Computed values

At the r²SCAN+rVV10 level, LaTaO4 in P2/c (-1% strain applied along the [001] axis) shows a V/N of 13.6 Å³ per atom. In the lab, unstrained LaTaO4 (Cmc21) shows a volume of 13.70 Å³/atom (diffraction). According to MACE-MPA-0 (machine-learned potential), CoP2O6 in P42/mnm has a V/N of 8.6 Å³ per atom. In the lab, CoP2O6 (C2/c) shows a volume of 11.84 Å³/atom (diffraction). According to PET-OMat-S (machine-learned potential), ordered In0.75Ga0.25Se in I422 (pressurized to 0.5 GPa) has a V/N of 27.2 Å³ per atom. At the DFT (PBE) level, a sheet of NbReS4 shows an ionization potential of 5.73 eV. At the DFT (r2SCAN) level, half-Heusler TiPtSn (-1.5% isotropic strain within the (001) plane) shows a V/N of 19.5 Å³ per atom. Experiment gives unstrained TiPtSn (F-43m) a volume of 19.48 Å³/atom (diffraction). At the DFT (r2SCAN) level, alpha-NiS in P63/mmc (-1.2% isotropic strain within the (11-20) plane) shows a density of states N(E) averaged over approximately E_F ± 0.2 eV of 0.579 states/eV per atom. At the GFN1-xTB (tight binding) level, MoW3S6Se2 in Cm (+1.6% strain applied along the [001] axis) (remark: doubtful) shows a m_e* of 1.00 m_0. At the DFT (PBEsol) level, LaCu3S3 in R-3 (remark: doubtful) shows a directional harmonic mean hole mass ⟨1/m_h*⟩⁻¹ of 0.507 m_0. At the WC level, Cd5SSe4 in I-4m2 shows a computed direct band gap of 0.652 eV. According to DFT (PBE), ordered Sn1.5Ge1.5N4 in R3 (-0.8% isotropic strain within the (0001) plane) has a m_e* of 0.13 m_0. At the DFT (PBEsol) level, YTaO4 in P-4m2 (pressurized to 4.5 GPa) (remark: doubtful) shows a m_e* of 0.64 m_0. At the DFT (PBE) level, Mg2GeSiN4 in Pc (+1.2% strain applied along the [100] axis) shows a m_e* of 0.29 m_0. According to DFT (PBEsol), SrAl2TiO6 in I-42m has a V/N of 9.9 Å³ per atom. According to SevenNet-0 (machine-learned potential), cubic Na3SbSe4 (-1.2% isotropic strain within the (001) plane) has a V/N of 26.5 Å³ per atom. Experiment gives unstrained Na3SbSe4 (I-43m) a volume of 26.38 Å³/atom (diffraction). At the SevenNet-l3i5 (machine-learned potential) level, ordered RuGe0.125Si0.875 in R3 (remark: without LO-TO splitting) shows a highest optical phonon frequency at Γ of 441 cm^-1. According to DFT (PBEsol), L12 MnPt3 in Pm-3m (spins ferromagnetic) has a density of states N(E) averaged over approximately E_F ± 0.4 eV of 0.824 states/eV per atom, a spin polarization around the Fermi energy of 36.57 % and a maximum spin magnetic moment on a single atom of 3.595 Bohr magnetons. As measured, MnPt3 (Pm-3m) has an ordered moment of 3.6 μB (for Mn). According to DFT (PBEsol), WHfSi2 in Pmc21 has a V/N of 15.3 Å³ per atom. According to DFT (r2SCAN), LuInScAlO6 in R3 has a m_e* of 0.44 m_0. At the PET-OMat-S (machine-learned potential) level, Cu3Au-type Ni3Pt shows a Voigt–Reuss–Hill shear modulus of 89.01 GPa, an isotropic Young's modulus in the Voigt–Reuss–Hill (VRH) scheme of 233.5 GPa, an elastic tensor component C11 of 284.3 GPa, an elastic tensor component C12 of 168.1 GPa and an elastic tensor component C44 of 118.5 GPa. According to HSE06@PBE, CaC2-I in I4/mmm has a computed direct band gap of 3.765 eV. At the r²SCAN+D3(BJ)-ATM+SOC level, zinc-blende GaSb in F-43m shows a V/N of 28.5 Å³ per atom. According to MACE-MPA-0+D3(BJ) (machine-learned potential), YAlN2 in I41/amd (remark: without LO-TO splitting) has a highest optical phonon frequency at Γ of 635 cm^-1. According to DFT (PBEsol), MnS in Fm-3m (remark: not the ground state) has an elastic tensor component C12 of 15.39 GPa, an elastic tensor component C44 of 34.99 GPa, a maximum spin magnetic moment on a single atom of 3.876 Bohr magnetons, a Poisson's ratio (Voigt–Reuss–Hill average) of 0.201, an isotropic aggregate V_P of 5.113 km s⁻¹ and a transverse sound velocity v_t of the polycrystalline aggregate of 3.129 km s⁻¹. Measurements on it find a C12 of 74 GPa (NaCl structure), a C44 of 52 GPa (NaCl structure) and an ordered moment of 5 μB (α, for Mn, low temperature, neutron diffraction). According to WC, MnFePtNi9 in Amm2 has a computed electronic band gap of 0.00 eV. At the PBE+U level, NiZnSiO4 in Pnma shows a V/N of 10.7 Å³ per atom. At the DFT (PBE) level, ZrO2 in P42/nmc (+1.2% isotropic strain within the (001) plane) shows an E_strained − E_unstrained of 4.971 meV per atom and an average in-plane normal stress (+ tensile, − compressive) of 6.045 GPa. At the DFT (PBE) level, Nowotny–Juza LiZnP shows a V/N of 15.8 Å³ per atom. When it is measured, the volume is 16.08 Å³/atom (diffraction). At the DFT (PBEsol) level, Sb2O3 in Pccn shows a lattice constant a of 4.930 Å, a cell length b of 12.35 Å, a c of 5.408 Å, a ρ of 5.883 g cm⁻³, a mean distance to the closest neighbouring atom of 2.021 Å and a minimum distance from Sb to its nearest neighbors of 2.011 Å. As measured, it has a = 4.912, b = 12.47, c = 5.415 Å (beta, orthorhombic valentinite, 300 K, powder neutron diffraction, on the paper's own axes) and a density of 5.828 g/cm³ (valentinite, X-ray density from cell). At the DFT (LDA) level, half-Heusler NbCoSb in F-43m shows a lowest zone-center optical phonon frequency (negative if imaginary) of 203.4 cm^-1. According to DFT (PBEsol), trirutile CoTa2O6 (spin-paired calculation) has a computed electronic band gap of 0.00 eV. When CoTa2O6 (trirutile, P42/mnm) is measured, the band gap is 3.22 eV (powder, UV-Vis diffuse reflectance). At the PET-MAD-S 1.6 (machine-learned potential) level, hcp Ti (+2.4% isotropic strain within the (0001) plane) shows an E_strained − E_unstrained of 12.78 meV per atom and an average in-plane normal stress (+ tensile, − compressive) of 4.795 GPa. At the DFT (PBE) level, TiMo3N4 in P-6m2 (+1.5% isotropic strain within the (0001) plane) shows a density of states N(E) averaged over approximately E_F ± 0.2 eV of 0.487 states/eV per atom, an E_strained − E_unstrained of 8.413 meV per atom and an average in-plane normal stress (+ tensile, − compressive) of 8.923 GPa.